When Ag is calculated with BLYP, the D(E) averaged from about 0.2 eV below to about 0.2 eV above E$_F$ is 0.277 states/eV per atom and the average Fermi velocity is 14.29 10⁵ m/s.

We ran PBE on a (001) film of NaHg (about 8 Å thick) and found that its D(E) averaged from about 0.2 eV below to about 0.2 eV above E$_F$ is 0.449 states/eV per atom.

When NaBiTiSnO6 (R3) is calculated with PBEsol, the hole effective mass (harmonic mean over directions) is 1.477 m_e, the Voigt–Reuss–Hill shear modulus is 68.14 GPa, the Young's modulus (Voigt–Reuss–Hill average) is 176.3 GPa, the C11 is 259.2 GPa, the C12 is 131.0 GPa and the C13 is 82.75 GPa.

We ran PBEsol on Ta2WMo2 (Fmmm) and found that its cell volume per atom is 16.3 A^3/atom.

We ran revPBE on the (10-10) surface plane of wurtzite CdS (P6$_3$mc, #186) (3.6 Å slab) and found that its calculated minimum direct band gap is 2.218 eV. As measured, bulk CdS (P63mc) has a band gap of 2.42 eV (bulk).

We ran MACE-MPA-0 (machine-learned potential) on the (11-20) surface plane of θ-TaN (10.2 Å slab) and found that its E$_{surf}$ is 2.66 J m⁻².

We ran PBE on the (100) surface plane of ordered HgSe$_{0.4}$Te$_{0.6}$ (C2, #5) (15.4 Å slab) and found that its electron affinity is 4.99 eV.

When the (100) surface plane of In$_2$AlSb$_3$ (I-4m2, #119) (9.2 Å slab) is calculated with HSE06, the electron affinity is 3.62 eV.

When the neutral oxygen vacancy in α-cristobalite SiO$_2$ (P4$_1$2$_1$2, #92) (Si-rich limit, 24-atom supercell) is calculated with MACE-MPA-0+D3(BJ) (machine-learned potential), the formation enthalpy is 1.28 eV.

We ran PBEsol on Zn4Te3Se (P-43m) and found that its m$_e$* is 0.09 m_e.

When a (010)-oriented surface of Ta2WCN2 (Amm2) (4.4 Å thick layer) is calculated with PET-MAD-S 1.6 (machine-learned potential), the E$_{surf}$ is 3.50 J m⁻².

When MgCdZnO$_3$ (P3m1, #156) is calculated with MACE-MPA-0 (machine-learned potential), the E$_f$ is -1.79 eV per atom.

We ran PBE+D3(BJ) on Sb substituting for S (site 1 of 2) in 3R-WS2 (R3m) (7.14% Sb) and found that its a-axis lattice constant is 3.184 Å, its unit-cell parameter c is 18.13 Å, its mean distance between the dopant and its 3 nearest neighbours is 2.730 Å and its relative change in mean atomic volume is 1.714 %.

We ran SevenNet-0 (machine-learned potential) on NiIr$_3$Ge$_2$Si$_2$ (Fmm2, #42) and found that its cell volume per atom is 14.3 A^3/atom.

We ran LDA on the (10-10) surface plane of 2H-ZnS (6.6 Å slab) and found that its E$_{vac}$ − E$_{VBM}$ is 5.96 eV. In experiments on ZnS (phase not stated), the ionisation energy is 7.5 eV.

When the neutral magnesium vacancy in ordered Mg$_{0.5}$Zn$_{0.5}$O (P-4m2, #115) (32 atoms/cell) is calculated with PBE+D3(BJ), the calculated largest gap near E$_F$ is 1.939 eV and the calculated occupied-unoccupied gap is 0.000 eV. In the lab, Mg0.5Zn0.5O (alloy, P63mc) shows a band gap of 4.5 eV (film).